{"formula": "CdScAsSe", "sg": "R3m", "xc": "mBEEF", "energy of formation [eV per atom]": -0.90}
{"formula": "TiZr3Mo2C3", "sg": "P3m1", "xc": "LDA", "remark": "doubtful: it includes the strain energy of another functional's geometry", "energy of formation [eV per atom]": -0.47}
{"formula": "Ag2SiTe3", "sg": "C2/c, No. 15", "xc": "LDA", "remark": "doubtful: it includes the strain energy of another functional's geometry", "energy of formation [eV per atom]": 0.17}
{"formula": "TiNbMoZn", "sg": "P4mm, No. 99", "xc": "PET-OMat-S (machine-learned potential)", "energy of formation [eV per atom]": -0.15}
{"formula": "Ga2C", "sg": "P6_3/mmc, No. 194", "xc": "HSE06", "remark": "doubtful: it includes the strain energy of another functional's geometry", "energy of formation [eV per atom]": 0.45}
{"formula": "Be4Zn3CdSe8", "sg": "P1, No. 1", "xc": "PBEsol", "energy of formation [eV per atom]": -0.70}
{"formula": "BaSrAg2PAs", "sg": "Imm2, No. 44", "xc": "PET-OMat-S (machine-learned potential)", "energy of formation [eV per atom]": -0.76}
{"formula": "Al7P2As5", "sg": "R3m, No. 160", "xc": "PBEsol", "energy of formation [eV per atom]": -0.47}
{"formula": "Zr3Hf2NbN6", "sg": "P3m1, No. 156", "xc": "MACE-MPA-0 (machine-learned potential)", "energy of formation [eV per atom]": -1.65}
{"formula": "LaTiZnGe2", "sg": "I-4m2, No. 119", "xc": "SCAN", "remark": "doubtful: it includes the strain energy of another functional's geometry", "energy of formation [eV per atom]": -0.68}
{"formula": "CuIn3P2Te2", "sg": "P-4m2", "xc": "PBEsol", "energy of formation [eV per atom]": -0.20}
{"formula": "NaLiSe", "sg": "P4/nmm", "xc": "PBEsol", "energy of formation [eV per atom]": -1.17}
{"formula": "Nb3VC2N2", "sg": "Pmm2, No. 25", "xc": "PBEsol", "energy of formation [eV per atom]": -0.88}
{"formula": "Al2Ga3BP6", "sg": "Pmm2, No. 25", "xc": "PBEsol", "energy of formation [eV per atom]": -0.35}
{"formula": "cadmium monoxide (CdO)", "sg": "P6_3/m, No. 176", "xc": "HSE06", "remark": "doubtful: it includes the strain energy of another functional's geometry", "energy of formation [eV per atom]": -0.97, "experimental value": "CdO (Fm-3m): formation enthalpy -258.4 kJ/mol (298 K, Kubaschewski thermochemical tables)"}
{"formula": "Ti5SiMo2Ru4", "sg": "I4/mmm", "xc": "rVV10", "remark": "doubtful: it includes the strain energy of another functional's geometry", "energy of formation [eV per atom]": -0.51}